According to HISS, a Hf(Ca) center in orthorhombic Ca2CuO3 (space group No. 71) (1 in 10) has a DOS within ~0.4 eV of EF of 0.153 states/eV per atom.

According to DFT-HSE06, a neutral C vacancy (next to 3 Mo and 1 W) in W2MoSiC4 (space group P3m1) (32-atom cell) has a DOS within ~0.4 eV of EF of 0.386 states/eV per atom.

At the r2SCAN+SOC level, a H(i)[0] center in tetragonal RuPt4 (space group No. 87) (30-atom cell) shows a DOS within ~0.4 eV of EF of 1.200 states/eV per atom.

At the rVV10 level, HfTe2 (space group P63mc) (remark: doubtful) shows a DOS within ~0.4 eV of EF of 0.239 states/eV per atom.

According to DFT-r2SCAN, a Ni(Si)[0] center in tetragonal ordered PtNiGe0.5Si0.5 (space group No. 99) (24-atom cell) has a DOS within ~0.4 eV of EF of 0.393 states/eV per atom, a spin polarization near EF of -36.99 %, a total spin magnetic moment of the cell of 2.105 μ_B and a maximum spin magnetic moment on a single atom of 1.020 μ_B.

According to DFT-r2SCAN, a v(Pt)[0] center in D019 Co3Pt (24-atom cell) has a DOS within ~0.4 eV of EF of 0.695 states/eV per atom, a spin polarization near EF of -63.22 %, a total spin magnetic moment of the cell of 36.44 μ_B and a maximum spin magnetic moment on a single atom of 2.069 μ_B.

According to DFT (LDA), a Si(Ge)[0] center (site 4 of 4) in triclinic GeSiC (space group No. 1) (48-atom cell) has a DOS within ~0.4 eV of EF of 0.150 states/eV per atom.

At the HISS level, a W(Ta)[0] center (site 2 of 2) in orthorhombic Ta2NbWS8 (space group No. 25) (24-atom cell) shows a DOS within ~0.4 eV of EF of 0.334 states/eV per atom.

At the LAK level, tetragonal CaFeIrP2 (space group No. 119) shows a DOS within ~0.4 eV of EF of 0.311 states/eV per atom.

According to WC, an Au(Rh) center in orthorhombic NbRhAs2 (space group No. 62) (1 in 8) has a DOS within ~0.4 eV of EF of 0.408 states/eV per atom.

According to DFT-PBEsol, an Au(Co) center in trigonal Co2AlSi2 (space group No. 164) (1 in 12) has a DOS within ~0.4 eV of EF of 0.263 states/eV per atom.

According to DFT (LDA), a W(Nb) center in tetragonal ordered Ta0.5Nb0.5Mo3 (space group No. 123) (1 in 4) has a DOS within ~0.4 eV of EF of 0.512 states/eV per atom.

According to DFT-PBEsol, Cu substituting for Zn in Sc2RuZn2 (space group I4/mmm) (1 in 10) has a DOS within ~0.4 eV of EF of 0.354 states/eV per atom.

According to DFT-HSE06, tetragonal AgIn2Sn2 (space group No. 107) has a DOS within ~0.4 eV of EF of 0.405 states/eV per atom.

At the DFT-r2SCAN level, tetragonal Mo2CoNi (space group No. 123) shows a DOS within ~0.4 eV of EF of 0.729 states/eV per atom, a spin polarization near EF of 16.32 % and a maximum spin magnetic moment on a single atom of 1.238 μ_B.

At the optB88-vdW level, cubic Ti3NbN (space group No. 221) shows a DOS within ~0.4 eV of EF of 0.718 states/eV per atom.

At the DFT-PBEsol level, WC-type NbN (space group P-6m2) (remark: doubtful: it relaxed to a cell whose proportions differ from the given one's by over 8%) shows a DOS within ~0.4 eV of EF of 0.157 states/eV per atom, a G_VRH of 228.0 GPa, a VRH Young's modulus of 558.6 GPa, a Poisson's ratio (Voigt–Reuss–Hill average) of 0.225, a polycrystalline longitudinal sound velocity of 8.778 km/s and a transverse sound velocity vt of the polycrystalline aggregate of 5.228 km/s. In experiments on NbN (hexagonal epsilon, P63/mmc), the Young's modulus is 510 GPa (ceramic, 300 K, ultrasonic measurements). In experiments on NbN (hexagonal epsilon-NbN, P63/mmc), the Poisson's ratio is 0.272 (ceramic, 300 K, ultrasonic interferometry), the longitudinal speed of sound is 8.77 km/s (ceramic, 300 K, ultrasonic interferometry) and the transverse speed of sound is 4.91 km/s (ceramic, 300 K, ultrasonic interferometry). In experiments on NbN (phase not stated), the shear modulus is 156 GPa (isotropic average).

According to DFT-r2SCAN, a Ti(V) center in tetragonal VRu2Si (space group No. 123) (1 in 8) (remark: doubtful) has a DOS within ~0.4 eV of EF of 0.545 states/eV per atom, a spin polarization near EF of 70.49 % and a total spin magnetic moment of the cell of 6.585 μ_B.

At the DFT-HSE06 level, a neutral Nb-on-Ta antisite (site 1 of 2) in Ta3NbW4 (space group Pmmm) (32-atom cell) shows a DOS within ~0.4 eV of EF of 0.651 states/eV per atom.

According to DFT-r2SCAN, a Sn(Zr) center (next to 2 C and 4 N) in tetragonal HfZrCN (space group No. 99) (1 in 12) has a DOS within ~0.4 eV of EF of 0.224 states/eV per atom.

According to DFT-HSE06, monoclinic CaCu4In8 (space group No. 12) has a DOS within ~0.4 eV of EF of 0.280 states/eV per atom.

At the DFT-r2SCAN level, a v(As)[0] center (4-fold site) in orthorhombic MoAs2 (space group No. 36) (36-atom cell) shows a DOS within ~0.4 eV of EF of 0.365 states/eV per atom.

According to r2SCAN+SOC, an Y(Ti) center in trigonal TiCoSi (space group No. 157) (1 in 9) has a DOS within ~0.4 eV of EF of 0.632 states/eV per atom.

According to DFT-r2SCAN, cubic ZrNi2 (space group No. 227) has a DOS within ~0.4 eV of EF of 0.967 states/eV per atom.